| Crystal | Space group | Case | Theory | Result | experimental value |
|---|---|---|---|---|---|
| weberite-type TaLa₃O₇ | - | - | the study of doping limits (r2SCAN, against HSE06's band edges) | p-type doping limit above the VBM 1.37 eV | - |
| Cu₈Li₃ | P1̄, no. 2 | (11̄1) surface plane | r2SCAN | surface formation energy 1.24 J/m^2 | - |
| scheelite-type ReRbO₄ | - | - | r2SCAN+rVV10 | net magnetization 0.00 μ_B/atom | - |
| Zr4GaC3 | P63/mmc | neutral C vacancy, C-rich | r2SCAN | ΔEf 2.27 eV | - |
| rock-salt CaO | Fm-3m | - | HSE06 | calculated smallest direct gap 5.73 eV; density 3.37 g/cc; E_hull (compound itself excluded from the hull) -919 meV/atom | smallest direct gap = 7.08 eV (assigned to Γ though others put the least direct gap at X, at an unstated temperature), density = 3.32 g/cm³ (lime, cubic) |
| Ga₄La₂O₉ | Pbam, no. 55 | - | r2SCAN+rVV10 | shear elastic modulus 54 GPa; E 142 GPa | - |
| MgAg₂SiTe₄ | I4̄, no. 82 | - | DD-r2SCANH with spin-orbit coupling | calculated bandgap energy 1.80 eV | - |
| Sc2MoO6 | P321 | (10-12) surface, against: water | r2SCAN+rVV10 | ionisation potential from a semi-local functional 8.22 eV; electron affinity (semilocal DFT) 5.54 eV | - |
| Ti3Ga2N | P4132 | interstitial H | r2SCAN | binding energy of an extra hydrogen atom to the host lattice 0.03 eV; relaxation volume Ω_rel of an interstitial hydrogen atom 2.6 Å^3; net spin moment change of the simulation cell after inserting one hydrogen atom 0.00 Bohr magnetons | - |
| IrLa₃O₇ | Cmcm, no. 63 | - | r2SCAN | largest site-resolved magnetic moment 0.82 Bohr magnetons; μ0M 0.00 T; magnetic energy difference ΔE = E_other − EFM (lowest-energy other order) -20 meV per magnetic atom | - |
| beta-ZrSi | Cmcm | dilute Co solute | r2SCAN | solution energy of Co 0.03 eV; ΔH_sol(Co) at saturation 0.59 eV; change in crystal volume on incorporating a single cobalt impurity 0.7 Å^3; E_bind(Co–vac) -0.77 eV | - |
| Sn₃Ru₄Sc | I4/mmm, no. 139 | - | r2SCAN | calculated bandgap energy 0.00 eV | - |